When CdZnSe2 [R3m] is calculated with HSE06@PBE, the calculated smallest direct gap is 1.597 eV. In experiments on CdZnSe2 (alloy, F-43m), the band gap is 2.1 eV (experimental value quoted from Adachi's 2009 compilation).